DFT results

When ThAs (Fm-3m) is measured, the volume is 26.62 Å³/atom (diffraction). DFT (r2SCAN) predicts that CsCl-type ThAs has a volume of 24.3 Å³/atom. In the lab, SiO2 (P43212) shows a volume of 14.27 Å³/atom (296 K, diffraction). DFT (PBEsol) predicts that α-cristobalite SiO2 [P4_32_12] (remark: doubtful) has a volume of 14.6 Å³/atom. PBE+D3(BJ) predicts that ordered InSb0.25As0.75 [P-43m] has a volume of 30.4 Å³/atom. Experiment gives K2PtCl6 (Fm-3m) a volume of 25.14 Å³/atom (100 K, diffraction). MACE-MPA-0 (machine-learned potential) predicts that antifluorite K2PtCl6 has a volume of 28.4 Å³/atom. MACE-MPA-0 (machine-learned potential) predicts that Fe2Co3 [I4/mmm] has a volume of 11.6 Å³/atom. Experimentally, NiS (P63/mmc) has a volume of 13.60 Å³/atom (diffraction). DFT (PBEsol) gives alpha-NiS a volume of 12.7 Å³/atom. DFT (PBEsol) predicts that HgZnSeTe [R3m] has a volume of 28.2 Å³/atom. Measurements on TaVO5 (Pnma) find a volume of 16.19 Å³/atom (diffraction). PET-OMat-S (machine-learned potential) gives TaVO5 [P2_1/m] a volume of 13.3 Å³/atom. DFT (LDA) predicts that BiSb3SeS2Te3 [Cm] has a volume of 27.8 Å³/atom. SevenNet-0 (machine-learned potential) gives Ta3SbO8F4 [Fmmm] a volume of 15.2 Å³/atom. DFT (LDA) predicts that Ga3P2As [I-4m2] has a volume of 20.3 Å³/atom. PET-MAD-S 1.6+D3(BJ) (machine-learned potential) gives GaB2As3 [Imm2] a volume of 16.0 Å³/atom. DFT (LDA) predicts that SiSSe [Pc] has a volume of 22.6 Å³/atom. PBE+D3(BJ) gives CeOS [P3m1] a volume of 19.4 Å³/atom. In experiments on SrH2 (Pnma), the volume is 14.93 Å³/atom (293 K, diffraction). PET-MAD-S 1.6 (machine-learned potential) predicts that SrH2 [Fm-3m] has a volume of 16.5 Å³/atom. GFN1-xTB (tight binding) predicts that Ti8AlVC3N3 [P3m1] has a volume of 10.7 Å³/atom. As measured, MgS (Fm-3m) has a volume of 17.61 Å³/atom (diffraction). PET-OMat-S (machine-learned potential) gives MgS [F-43m] a volume of 23.1 Å³/atom. PET-OMat-S (machine-learned potential) predicts that Hf2TiC3 [Cmmm] has a volume of 11.8 Å³/atom. Measurements on NaMgF3 (Pnma) find a volume of 11.15 Å³/atom (25 K, diffraction). DFT (PBEsol) predicts that CaIrO3-type NaMgF3 has a volume of 11.0 Å³/atom. EAM (force field) predicts that W5Mo [Cmmm] has a volume of 15.8 Å³/atom. DFT (PBEsol) predicts that Na4Mg2SeS3 [Fmm2] has a volume of 25.3 Å³/atom. DFT (PBEsol) gives NbW4 [I4/mmm] a volume of 16.0 Å³/atom. PET-OMat-S (machine-learned potential) gives AuAg [R-3m] a volume of 17.9 Å³/atom. In experiments on Co (Fm-3m), the volume is 11.17 Å³/atom (diffraction). DFT (PBE) gives Co [Fm-3m] a volume of 10.8 Å³/atom.